Calculated properties

1. Ca3Ni7Si2 (calcium nickel silicide) [R-3m, #166]: HSE06 hybrid DFT energy of formation -0.36 eV per atom
2. La3NbO7 [C2221]: SevenNet-l3i5 (machine-learned potential) energy of formation -3.28 eV per atom
3. Co2PdNi3 [C2/m]: r2SCAN meta-GGA energy of formation 0.05 eV per atom
4. Li2OsCl6 (lithium osmium chloride) [R-3, #148], free-standing 2D crystal, 1L: DFT-LDA (remark: doubtful: it includes the strain energy of another functional's geometry) energy of formation -1.20 eV per atom
5. intermetallic TaTi2Nb3Pt2 [C2, #5]: DFT (PBEsol) energy of formation -0.55 eV per atom
6. Ba3SrSe3Te [Immm]: DFT (PBEsol) energy of formation -1.95 eV per atom
7. intermetallic TiPtCo2 [P21/m, #11]: PET-OMat-S (machine-learned potential) energy of formation -0.46 eV per atom
8. Y2GeCl2 [R-3m, #166], free-standing 2D crystal, 1L: vdW-DF (remark: doubtful: it includes the strain energy of another functional's geometry) energy of formation -1.84 eV per atom
9. Zr4S3OH4Br4 [R3m, #160]: rev-vdW-DF2 energy of formation -1.51 eV per atom
10. Cu3SbTe2Se2 [C2, #5]: PET-OMAD-S (machine-learned potential) energy of formation -0.08 eV per atom
11. Zr2Al3 [Fdd2]: DFT (PBEsol) energy of formation -0.53 eV per atom [experimental value: formation enthalpy -298 kJ/mol (orthorhombic Al3Zr2 type (oF40), 298 K, solution calorimetry in liquid Al)]
12. ordered In0.25Ga0.75S [Cm, #8]: r2SCAN+D3(BJ) energy of formation -0.78 eV per atom
13. Ta2WS6 (tantalum tungsten sulfide) [C2/m, #12]: PET-MAD-S 1.6 (machine-learned potential) (remark: doubtful: it includes the strain energy of another functional's geometry) energy of formation -1.07 eV per atom
14. Nb2NiAs (niobium nickel arsenide) [P21/m, #11]: BEEF-vdW (remark: doubtful: it includes the strain energy of another functional's geometry) energy of formation -0.44 eV per atom
15. Fe6Ga2B (iron gallium boride) [P-62m, #189]: r2SCAN meta-GGA energy of formation -0.15 eV per atom
16. InGeO3 [P-31m]: HSE06 hybrid DFT energy of formation -1.58 eV per atom